Simulation summary

| crystal | symmetry | system | lab value | theory | remark | result |
|---|---|---|---|---|---|---|
| U2Ru2Sn | P4/mbm, #127 | Bi on the Sn site, 1 of 6 replaced | - | r2SCAN | - | substitution energy 0.60 eV |
| magnesium telluride | Pmmn, #59 | - | MgTe (P63mc): volume 33.00 Å³/atom (diffraction) | PBEsol | - | average volume per atom 35.8 A^3/atom |
| Sr5Ir3O12 | P-62m, #189 | Pt on the Ir site, 1 of 6 replaced | - | r2SCAN | - | density of states within about 0.4 eV of the Fermi energy 0.491 states/eV per atom |
| Fe4Ni | R-3m | (10-11) surface, 6.3 Å film | - | PBEsol | - | magnetic moment 2.18 Bohr magnetons per atom |
| Sc5Co4Ga | P4/mmm | (110) surface, 6.6 Å film | - | r2SCAN | - | mean nearest-neighbour distance 2.674 angstrom; separation of the film's two opposite outermost atomic planes 4.695 angstrom; minimum interatomic distance 2.577 angstrom |
| SiS2 | - | Ga substituting for Si in a sheet, 6.25% Ga | - | r2SCAN | - | largest atomic spin magnetic moment 0.066 μ_B |
| LiTlHgTe2 | C2/m, #12 | (110) facet, 8.6 Å thick film | - | HSE06 | - | electron affinity (EA) 3.31 eV |
| Sn4Ge9Si3 | P1, #1 | neutral vacancy on the Ge sublattice (site 3 of 9), relative to the pure elements, supercell of 32 atoms | - | PBEsol+SOC | doubtful: it includes the strain energy of another functional's geometry | formation enthalpy 1.35 eV |
| Yb2CoNi3Si4 | C222 | - | - | HSE06 | doubtful: it includes the strain energy of another functional's geometry | energy relative to the composition-weighted average of YbNi2Si2 and YbCo2Si2 in their I4/mmm forms -39.66 meV atom⁻¹ |
| Zr4CoGa | P4/mcc, #124 | (101) facet, 6.2 Å thick film | - | vdW-DF-C09 | - | work function φ 3.27 eV |
| tetragonal WO3 | P4/ncc | Hf substituting for W, 1 in 8 | - | PBEsol | doubtful: the moment doesn't fit the electron count, so bands are partly filled on this k-mesh | net spin magnetic moment per cell 0.664 μ_B; largest atomic spin magnetic moment 0.068 μ_B |
| SrPt2ZnGe | I-4m2, #119 | (100) facet, 8.7 Å thick film | - | PET-OMAD-S (machine-learned potential) | - | surface energy γ 0.99 J m-2 |
| CrMn5Fe2 | I4/mmm | neutral Cr vacancy, 32-atom cell | - | r2SCAN+rVV10 | doubtful: the cell may not be fully relaxed | density of states within about 0.4 eV of the Fermi energy 0.739 states/eV per atom |
| InNiO3 | Pnma, #62 | (100) facet, 10.6 Å thick film | - | PBEsol | - | density of states within about 0.2 eV of the Fermi energy 0.351 states/eV per atom; spin polarization near E_F -18.52 % |
| geikielite (MgTiO3) | R-3 | Zn substituting for Ti, 1 in 8 | undoped MgTiO3 (geikielite, R-3): band gap 3.7 eV | GW (G₀W₀@r2SCAN) | - | theoretical largest eigenvalue gap in the neighborhood of the Fermi level 3.919 eV; theoretical E_gap (HOMO-LUMO) 1.352 eV |
| Sr2ZrTiO6 | C2/m, #12 | neutral vacancy on the Sr sublattice, relative to the pure elements, supercell of 30 atoms | - | r2SCAN+rVV10 | doubtful: it includes the strain energy of another functional's geometry | formation enthalpy 9.88 eV |
| tricobalt nitride | P6_322, #182 | Mn on the Co site, 1 of 18 replaced | - | r2SCAN | - | density of states within about 0.4 eV of the Fermi energy 0.813 states/eV per atom; spin polarization near E_F -58.98 %; net spin magnetic moment per cell 24.6 μ_B; largest atomic spin magnetic moment 3.187 μ_B |
| PdIn2 | Fddd, #70 | - | - | MACE-MPA-0 (machine-learned potential) | - | heat of formation -0.40 eV/atom |
| Cs2YbBrCl3 | Immm, #71 | - | - | DD-r2SCANH | 4f levels left out | theoretical bandgap energy 7.97 eV |
| MgZr3 | R-3m, #166 | - | - | PET-MAD-S 1.6 (machine-learned potential) | without LO-TO splitting | highest Γ-point phonon frequency 229 cm^-1 |
| TaTi4Nb4 | Fmm2 | - | - | MS-B86bl | - | density of states within about 0.4 eV of the Fermi energy 1.556 states/eV per atom |
| NbV4Pt5 | P4/mmm, #123 | (101) facet, 10.7 Å thick film | - | r2SCAN+SOC | doubtful: it includes the strain energy of another functional's geometry | surface energy γ 2.71 J m-2 |
| TaNbC2 | R3m | neutral C vacancy (site 2 of 2), 28-atom cell | - | r2SCAN-L | - | density of states within about 0.4 eV of the Fermi energy 0.270 states/eV per atom |
| HfZrS3Se | C2/m | sheet, 1 layer | - | WC | doubtful: it includes the strain energy of another functional's geometry | heat of formation -1.53 eV/atom |
| VMn2As | Fm-3m | - | - | r2SCAN | - | elastic stiffness c44 112.8 GPa; isotropic Poisson ratio (VRH) 0.296; longitudinal wave velocity of the polycrystalline aggregate 7.025 km/s; v_t (polycrystal) 3.779 km/s; θ_D from the mean sound velocity 557.5 K |
| SrMgCl4 | Cmmm | - | - | TPSSh | - | theoretical bandgap energy 5.50 eV |
| Ru2O5 | C2/m, #12 | - | - | r2SCAN | - | density of states within about 0.4 eV of the Fermi energy 0.446 states/eV per atom |
| FeGa2Al6 | P-62m, #189 | - | - | MS-B86bl | - | theoretical bandgap energy 0.00 eV |
| CsRb2Au3As2 | R-3m | Ag substituting for Au, 1 in 12 | - | HSE06 | - | theoretical largest eigenvalue gap in the neighborhood of the Fermi level 1.749 eV; theoretical E_gap (HOMO-LUMO) 1.749 eV |
| neptunium | P4/nmm, #129 | (100) facet, 9.1 Å thick film | - | MS-B86bl | doubtful: it includes the strain energy of another functional's geometry | surface energy γ 2.12 J m-2 |
| AgZn2AlSe4 | I-42m, #121 | (100) facet, 11.5 Å thick film | - | vdW-DF-cx | - | electron affinity (EA) 4.55 eV |
| Hf4TaSSe9 | P1 | neutral Se vacancy (site 9 of 9), 30-atom cell, from the pure elements | - | optB88-vdW | doubtful: it includes the strain energy of another functional's geometry | formation enthalpy 3.40 eV |